Q: What does DFT-r2SCAN give for L12 Pt3Cd?
A: The volume is 16.0 Å³/atom.

Task: estimate the DFT-r2SCAN result for Pd12Al3Bi [P4/mmm].
Answer: volume 15.2 Å³/atom

Q: What does DFT-r2SCAN give for NpOSe [P4/nmm]?
A: The volume is 17.7 Å³/atom.
In experiments on it, the volume is 17.31 Å³/atom (100 K, diffraction).

Task: estimate the DFT-r2SCAN result for Ta3Nb4Zn [P4/mmm].
Answer: volume 17.5 Å³/atom

Q: What does DFT-r2SCAN give for Zr2Mo4In3C3 [C2/c]?
A: The volume is 15.6 Å³/atom.

Q: What does DFT-r2SCAN give for La2NiAu3 [Pmm2]?
A: The volume is 23.3 Å³/atom.

Q: What does DFT-r2SCAN give for BaFe8As4 [I4/m]?
A: The volume is 16.3 Å³/atom.

Task: estimate the DFT-r2SCAN result for LiCu2Si [Fm-3m].
Answer: volume 11.6 Å³/atom
As measured, it has a volume of 12.04 Å³/atom (diffraction).

Q: What does DFT-r2SCAN give for Pd2AuIn2 [P4/mbm]?
A: The volume is 18.2 Å³/atom.

Task: estimate the r²SCAN+rVV10 result for NaTlCuBr3 [P21/m].
Answer: volume 28.0 Å³/atom

Q: What does DFT-r2SCAN give for Rh4Zn2GaSi [P4/mmm]?
A: The volume is 13.0 Å³/atom.

Q: What does DFT-r2SCAN give for Na2PbPuF8 [Pmmm]?
A: The volume is 14.7 Å³/atom.